First-principles data

[LDA] Bi4O4IBr3 (Pm): electron band mass = 0.69 m0
[PET-MAD-S 1.6 (machine-learned potential)] Al5P3As2 (Imm2): V/N = 21 A^3/atom
[PBE+D3(BJ)] WSSe (Cm), isolated sheet, 2 ML (remark: doubtful): ionization potential = 5.1 eV
[rVV10] SnSb2Te4 (R-3m): cell parameter a = 4.425 angstrom, c-axis lattice parameter = 41.76 angstrom, ρ_calc = 6.140 g cm⁻³, average nearest-neighbor distance = 3.113 angstrom, average layer spacing d_avg = 13.92 angstrom [experiment: a = 4.296, c = 41.542 Å (powder X-ray diffraction at room temperature), density = 6.493 g/cm³ (trigonal, calculated from lattice parameters)]
[PBE] wurtzite CdS (P6_3mc), S-site Se (Se_S), 1 in every 18 substituted: cell parameter a = 4.198 angstrom, c-axis lattice parameter = 6.835 angstrom, mean distance between the dopant and its 4 nearest neighbours = 2.653 angstrom, change in cell volume per atom = 0.740 %
[PBEsol] K3B2Ta3O12 (P-62m): cell parameter a = 8.813 angstrom, c-axis lattice parameter = 3.909 angstrom, ρ_calc = 5.518 g cm⁻³, average nearest-neighbor distance = 1.843 angstrom, K–neighbour distance averaged over the 17 closest atoms = 3.077 angstrom [experiment: a = 8.782, c = 3.899 Å (diffraction), density = 5.61 g/cm³ (single crystal, measured density)]
[LDA] cubic ZrBaO3 (Pm-3m), Zr-site In (In_Zr), 1 in every 8 substituted: calculated energy separation between the highest filled and lowest empty states = 0.000 eV
[PBE+D3(BJ)] Sn3MgO4 (Amm2), isolated sheet, 2 ML: average nearest-neighbor distance = 2.106 angstrom, vertical height h between the lowest and highest atoms = 7.118 angstrom, average layer spacing d_avg = 4.676 angstrom
[PBEsol] ordered Al0.5In1.5S3 (R3): V/N = 21 A^3/atom
[PBE+D4] wurtzite BP (P6_3mc), neutral Cu interstitial (Cu_i), supercell of 36 atoms, under phosphorus-rich conditions (remark: doubtful: it includes the strain energy of another functional's geometry): E_f = 4.7 eV
[PBE] GaTi6BSb (P-6), neutral Ti vacancy (V_Ti) (14-fold site), 27-atom supercell: largest displacement of a host atom = 0.140 angstrom
[r2SCAN] ordered Cs2Sn0.5Ge0.5I5.5Cl0.5 (Cm): ρ_calc = 4.476 g cm⁻³, average nearest-neighbor distance = 3.050 angstrom, cell parameter a = 14.34 angstrom, unit-cell parameter b = 8.295 angstrom, c-axis lattice parameter = 14.24 angstrom, ∠(a, c) of the conventional cell = 109.3 deg
[WC] CdSb(001) surface (Pbca), film thickness 4.3 Å: γ_surf = 0.4 J/m²
[PBEsol] ordered Hf0.25Zr0.75O2 (Pmm2), Zr-site Y (Y_Zr) (site 2 of 2), 1 in every 6 substituted (remark: doubtful): net spin magnetisation per cell = 0.422 μB, maximum local spin moment = 0.063 μB
[LDA] zinc-blende InAs (F-43m): V/N = 27 A^3/atom [experiment: volume = 27.79 Å³/atom (diffraction)]
[vdW-DF-C09] AlNi(100) surface (C2/m), film thickness 5.3 Å: work function φ = 4.3 eV [experiment: AlNi (CsCl structure (B2), Pm-3m): work function = 4.81 eV ((110) face, photoemission low-energy cutoff)]
[PBE] NbTa2C3(10-10) surface (P-3m1), film thickness 8.2 Å: DOS near E_F (about ±0.2 eV) = 0.362 states/eV per atom
[MACE-MPA-0 (machine-learned potential)] Co6Fe (R-3m): c44 = 57.34 GPa, Voigt-Reuss-Hill Poisson ratio ν_VRH = 0.318, polycrystalline longitudinal sound velocity = 5.491 km s⁻¹, speed of sound (shear waves, polycrystal) = 2.837 km s⁻¹, θ_D from elastic constants = 423.8 K
[r2SCAN] ordered Sb2S1.5Te1.5 (P1), Sb-site Pb (Pb_Sb) (site 2 of 4), 1 in every 12 substituted (remark: doubtful: it includes the strain energy of another functional's geometry): substitution energy E_sub = -0.8 eV
[r2SCAN] GeSi4 (R-3m), Sb substituting for Si (site 3 of 4), 1 in 32: substitution energy E_sub = 1.1 eV
[r2SCAN] Ge4TeSe3 (R3m): calculated E_g = 0.3 eV
[PBE] PtMn3(10-10) surface (P6_3/mmc), film thickness 8.9 Å (remark: doubtful): work function φ = 4.9 eV
[PBE] MgZnSe2 (P63mc), Na substituting for Mg, under +1.2% of biaxial strain in the (0001) plane (on the ordered crystal's own axes), 1 in 8: substitution energy E_sub = 2.1 eV
[r2SCAN] hexagonal ZnSe(10-10) surface, film thickness 14.0 Å: electron affinity χ = 3.8 eV [experiment: ZnSe (cubic, F-43m): electron affinity = 4.09 eV]
[rev-vdW-DF2] MoTaS4 (P-3m1), S-site Bi (Bi_S) (site 1 of 4), 1 in every 24 substituted (remark: doubtful: it includes the strain energy of another functional's geometry): substitution energy E_sub = 2.3 eV
[PBE] FeB-type HfSi (Pnma), neutral Hf vacancy, 32-atom cell, Hf-rich: E_f = 3.4 eV
[r2SCAN] Mg17La2 (R-3m), La-site Ba (Ba_La), 1 in every 4 substituted: cell parameter a = 10.40 angstrom, c-axis lattice parameter = 15.33 angstrom, mean distance between the dopant and its 19 nearest neighbours = 3.851 angstrom, change in cell volume per atom = 1.746 %
[PBEsol+D3(BJ)] coesite (SiO2) (C2/c), Si-site B (B_Si) (site 2 of 2), 1 in every 8 substituted: calculated largest gap near E_F = 5.512 eV, calculated energy separation between the highest filled and lowest empty states = 0.000 eV [experiment: undoped SiO2 (amorphous, fused silica): band gap = 9.0 eV (298 K)]
[LDA] HgTe(110) surface (F-43m), film thickness 11.8 Å: calculated minimum direct band gap = 0.251 eV [experiment: bulk HgTe (F-43m): band gap = 0 eV (a semimetal, at an unstated temperature)]
[PBE+D4] In2Ga2Sr(010) surface (Imm2), film thickness 7.3 Å (remark: doubtful: it includes the strain energy of another functional's geometry): γ_surf = 0.7 J/m²
[r2SCAN] AlB2-type ZrB2(11-20) surface (P6/mmm), film thickness 4.7 Å: average nearest-neighbor distance = 2.010 angstrom, slab thickness between the outermost nuclei = 3.287 angstrom, smallest interatomic separation = 1.727 angstrom
[LDA+U] geikielite (TiMgO3), (11-20) surface, film thickness 7.6 Å: electron affinity χ = 3.8 eV